Simulation summary

compound	symmetry	case	functional	remark	result	experiment
Zn₈S₇Se	P3m1, trigonal	-	SevenNet-l3i5 (machine-learned potential)	-	ΔE_f -0.8 eV/atom	-
HgPSe₂S	-	ultrathin sheet	PW91	-	hole effective mass (harmonic mean over directions) 0.424 m0	-
AlB₃N₄	Imm2, orthorhombic	at p = 1 GPa	PBE0	-	calculated bandgap energy 4.5 eV	-
Zr3GeO8	Pmmm	-	SevenNet-l3i5 (machine-learned potential)	-	volume 11 Å^3/atom	Zr3GeO8 (I-42m): volume = 10.91 Å³/atom (diffraction)
TaRuRhCo	Pmmm, orthorhombic	-	DFT-LDA	-	ΔE_f -0.4 eV/atom	-
Nb₃VO₈	Cmmm, orthorhombic	-1% strain applied along the [010] axis	r2SCAN meta-GGA	not the ground state	a-axis lattice constant 6.699 angstrom; b-axis lattice constant 6.700 angstrom; c 6.097 angstrom; ρ 5.555 g cm⁻³; average nearest-neighbor distance ⟨d_NN⟩ 1.992 angstrom; min. O–1NN distance 1.963 angstrom	-
TaNbSi₂	R3̄m, rhombohedral	-	MACE-MPA-0 (machine-learned potential)	-	stiffness matrix element C44 159.7 GPa; Poisson's ratio (Hill) 0.181; aggregate compressional wave velocity V_P 5.357 km s⁻¹; transverse sound velocity v_t of the polycrystalline aggregate 3.344 km s⁻¹; elastic-constant Debye temperature T_D 431.2 K	-
wurtzite silicon carbide	-	-1.5% strain applied along the [112̄0] axis	DFT (PBEsol)	-	lowest zone-centre optic mode frequency (negative when imaginary) 251.5 cm-1; mean electronic dielectric constant ε_∞ 7.141; long-wavelength index of refraction (isotropic average) 2.672	unstrained SiC (2H, P63mc): electronic permittivity = 6.84 (along c), refractive index = 2.6686 (at 500 nm)
KBi2	Fd-3m	+1.2% biaxial strain in the (001) plane	rSCAN	-	calculated bandgap energy 0.0 eV	unstrained KBi2 (Fd-3m): band gap = 0 eV (a metal, no gap)
FePtNi₂	P2/m, monoclinic	-	EAM (force field)	without LO-TO splitting	top zone-centre optical mode 287 cm-1	-
bcc niobium	-	-	r2SCAN meta-GGA	-	volume 18 Å^3/atom	volume = 18.56 Å³/atom (diffraction)
SnSSe	-	sheet	DFT (PBE)	doubtful	ionization potential 6.1 eV	-